ZnTa2O6 (#12)
functional: GGA-PBEsol
remark: without LO-TO splitting
maximum zone-center phonon frequency (no LO-TO splitting): 855 1/cm

Pb3SnSe3Te (R3m), -3% biaxial strain in the (0001) plane, other dimensions held
functional: GFN1-xTB (tight binding)
remark: without LO-TO splitting
maximum zone-center phonon frequency (no LO-TO splitting): 208 1/cm

BaC2 (#12)
functional: vdW-DF3-opt1
remark: without LO-TO splitting
maximum zone-center phonon frequency (no LO-TO splitting): 1864 1/cm
experimental value: BaC2 (I4/mmm): highest zone-centre phonon 1832 cm⁻¹ (powder)

CdAs2 (#98), uniaxial [001] strain of -0.8%
functional: GGA-PBEsol
remark: without LO-TO splitting
maximum zone-center phonon frequency (no LO-TO splitting): 252 1/cm

TaIrCoAl (#99)
functional: GGA-PBEsol
remark: without LO-TO splitting
maximum zone-center phonon frequency (no LO-TO splitting): 352 1/cm

Ba2SH2 (#164), at 1.5 gigapascals
functional: r²SCAN
remark: without LO-TO splitting
maximum zone-center phonon frequency (no LO-TO splitting): 788 1/cm

Pd2CuIn (#139)
functional: HSE
remark: without LO-TO splitting
maximum zone-center phonon frequency (no LO-TO splitting): 196 1/cm

Ga2In2AlN5 (#166), in the Sc2In2AlN5 lattice
functional: GGA-PBEsol
remark: without LO-TO splitting
maximum zone-center phonon frequency (no LO-TO splitting): 597 1/cm